Computed values

Compound; Symmetry; Case; experimental value; Theory; Remark; Result
AgAlCuPt; F4̄3m; -; -; SevenNet-0 (machine-learned potential); -; "elastic modulus C11 145.8 GPa; elastic modulus C12 167.9 GPa; elastic modulus C44 15.31 GPa"
Pd2BC2; I4/mmm; -; -; SevenNet-l3i5 (machine-learned potential); -; "elastic modulus C11 299.1 GPa; elastic modulus C12 180.9 GPa; elastic modulus C13 161.9 GPa; elastic modulus C33 253.2 GPa; elastic modulus C44 -24.18 GPa"
Bi₄IKO₆; P6/mmm; -; -; MACE-MPA-0 (machine-learned potential); -; "elastic modulus C11 62.06 GPa; elastic modulus C12 28.83 GPa; elastic modulus C13 11.43 GPa; elastic modulus C33 39.63 GPa; elastic modulus C44 -0.89 GPa"
C₃Cr₂SiTi₂; P3m1; -; -; SevenNet-0 (machine-learned potential); -; "elastic modulus C11 59.87 GPa; elastic modulus C12 380.0 GPa; elastic modulus C13 182.9 GPa; elastic modulus C33 313.2 GPa; elastic modulus C44 76.01 GPa"
Cd2SSe; R3m; -; -; CHGNet 0.3.0+D3(BJ) (machine-learned potential); -; "elastic modulus C11 52.82 GPa; elastic modulus C12 47.86 GPa; elastic modulus C13 44.58 GPa; elastic modulus C33 56.20 GPa; elastic modulus C44 -6.30 GPa"
BN₂Sc; R3m; -; -; DFT-PBE; doubtful: the cell is unstable against strain in DFT; "elastic modulus C11 -113.9 GPa; elastic modulus C12 424.6 GPa; elastic modulus C13 118.8 GPa; elastic modulus C33 493.7 GPa; elastic modulus C44 -212.7 GPa"
Cd₂Se₃Sn; P3̄m1; on the lattice of Pb2SnSe3; -; SevenNet-0 (machine-learned potential); -; "elastic modulus C11 30.37 GPa; elastic modulus C12 34.57 GPa; elastic modulus C13 14.55 GPa; elastic modulus C33 53.69 GPa; elastic modulus C44 0.09 GPa"
CGe₅Pb₄; R3m; -; -; PET-MAD-S 1.6 (machine-learned potential); -; "elastic modulus C11 21.21 GPa; elastic modulus C12 83.43 GPa; elastic modulus C13 32.49 GPa; elastic modulus C33 85.86 GPa; elastic modulus C44 10.71 GPa"
fcc Co; -; -; "C11 225 GPa (298 K), C12 160 GPa (298 K), C44 92 GPa (298 K), Poisson's ratio 0.337 (β (fcc), 298 K); Co (P63/mmc): longitudinal speed of sound 5.88 km/s (293 K); Co (hcp, P63/mmc): transverse speed of sound 3037 m/s (polycrystal)"; DFT-PBE; -; "elastic modulus C11 298.9 GPa; elastic modulus C12 172.9 GPa; elastic modulus C44 147.3 GPa; ν_H 0.290; aggregate compressional wave velocity V_P 6.301 km s⁻¹; transverse wave speed c_T in a polycrystalline solid 3.424 km s⁻¹"
CdS₂Sn; I4/mcm; -; -; PET-MAD-S 1.6 (machine-learned potential); -; "elastic modulus C11 15.18 GPa; elastic modulus C12 1.33 GPa; elastic modulus C13 3.94 GPa; elastic modulus C33 60.74 GPa; elastic modulus C44 1.40 GPa"
SnZnSeTe; P3m1; -; -; SevenNet-l3i5 (machine-learned potential); -; "elastic modulus C11 48.71 GPa; elastic modulus C12 21.97 GPa; elastic modulus C13 14.71 GPa; elastic modulus C33 46.35 GPa; elastic modulus C44 -1.10 GPa"
bcc Ti; -; -; -; revPBE; doubtful: the cell is unstable against strain in DFT; "elastic modulus C11 88.04 GPa; elastic modulus C12 110.1 GPa; elastic modulus C44 42.39 GPa"
MgSnZn4O6; P3m1; -; -; MACE-MPA-0 (machine-learned potential); -; "elastic modulus C11 153.3 GPa; elastic modulus C12 82.80 GPa; elastic modulus C13 62.85 GPa; elastic modulus C33 161.9 GPa; elastic modulus C44 -53.90 GPa"
Cl₂CuLi; R3̄m; -; -; DFT-PBE; doubtful: the cell is unstable against strain in DFT; "elastic modulus C11 42.49 GPa; elastic modulus C12 53.88 GPa; elastic modulus C13 29.48 GPa; elastic modulus C33 65.31 GPa; elastic modulus C44 -82.48 GPa"
Ag₃Ni₃Sn₂; R3m; -; -; MACE-MPA-0 (machine-learned potential); -; "elastic modulus C11 153.7 GPa; elastic modulus C12 97.34 GPa; elastic modulus C13 80.22 GPa; elastic modulus C33 129.3 GPa; elastic modulus C44 -3.82 GPa"
ZrSi5C5Sn; P3m1; -; -; MACE-MPA-0 (machine-learned potential); -; "elastic modulus C11 265.8 GPa; elastic modulus C12 89.10 GPa; elastic modulus C13 55.26 GPa; elastic modulus C33 315.2 GPa; elastic modulus C44 -73.34 GPa"